crystal & symmetry & observed & theory & result \\
\hline
Ru$_{2}$Y$_{2}$Ge & No. 71 & - & r2SCAN & cell volume per atom 19.9 Å^3/atom \\
KGe3TaO9 & P-6c2 & volume 15.25 Å³/atom (diffraction) & r2SCAN+rVV10 & cell volume per atom 15.2 Å^3/atom \\
LiClF$_{2}$ & No. 5 & - & r2SCAN+rVV10 & cell volume per atom 14.0 Å^3/atom \\
ZrCl$_{4}$ (zirconium chloride) & No. 13 & - & r2SCAN, of the electrons alone, at long wavelengths & double refraction 0.115; refraction index 1.808 \\